Simulation summary

PBEsol predicts that Mn3HgSTe3 (space group C2) has an a-axis lattice constant of 8.557 Å, a b lattice parameter of 12.14 Å, a unit-cell parameter c of 4.241 Å, a crystal density of 5.880 g cm⁻³, a mean nearest-neighbor separation of 2.514 Å and a lattice parameter β (conventional cell) of 90.71 degrees. HSE06 predicts that AuRb2H5 (space group I4mm) (+3.6% biaxial strain in the (001) plane, other dimensions held) (remark: without LO-TO splitting) has a highest-frequency Γ mode without LO–TO splitting of 2081 cm-1. PBEsol gives Pt2Nb (space group Immm) a cell volume per atom of 15.5 Å³ per atom. When it is measured, the volume is 15.60 Å³/atom (diffraction). rigid-ion Morse (force field) predicts that Ruddlesden-Popper SnBa2O4 has a cell volume per atom of 16.4 Å³ per atom. Experiment gives it a volume of 16.17 Å³/atom (diffraction). PET-OMAD-S+D3(BJ) (machine-learned potential) predicts that TaAlO4 (space group C2/c) has a cell volume per atom of 9.3 Å³ per atom. When TaAlO4 (C2/m) is measured, the volume is 11.73 Å³/atom (diffraction). r2SCAN predicts that AlIn2ScN4 (space group Cmmm) (-2% uniaxial strain along [001]) has a longest N–neighbour distance in the first coordination sphere of 2.392 Å and an avg. transverse strain εT of 0.459 %. PBEsol gives ZnGeO3 ilmenite a lowest optical phonon frequency at Γ (imaginary shown as negative) of 126.6 cm-1, an average κL at 300 K of 9.226 W m-1 K-1, a κph(300 K) perpendicular to the c axis of 10.38 W m-1 K-1, a lattice thermal conductivity parallel to c (300 K) of 6.924 W m-1 K-1 and an average lattice thermal conductivity of the isotopically pure crystal at 300 K of 9.383 W m-1 K-1. rVV10 predicts that Bi2S2Se (space group R-3m) (+1.6% uniaxial strain along [1-100]) has a lowest optical phonon frequency at Γ (imaginary shown as negative) of 40.70 cm-1. PET-OMat-S (machine-learned potential) predicts that D03 GaFe3 (at 2 GPa) (remark: without LO-TO splitting) has a highest-frequency Γ mode without LO–TO splitting of 275 cm-1. r2SCAN gives Al2Ru3Ta (space group Cmmm) a calculated energy band gap of 0.00 eV. r2SCAN gives AlIn3P3As (space group Amm2) (+2.4% biaxial strain in the (010) plane, other dimensions held) a total energy per atom referenced to zero strain of 14.35 meV per atom and a ⟨σ∥⟩ (tension positive) of 3.641 GPa. PBEsol predicts that SnIn2Au3 (space group R32) has an orientationally averaged unscreened plasma frequency of 7.205 eV, a Drude ħω_p (ab-plane component) of 6.749 eV, a ħω_p,c of 8.040 eV, a ρ0λ averaged over transport directions of 10.39 10⁻¹⁶ Ω m², a (ρλ)_ab of 11.84 10⁻¹⁶ Ω m² and a ρ × λ parallel to the c axis of 8.340 10⁻¹⁶ Ω m².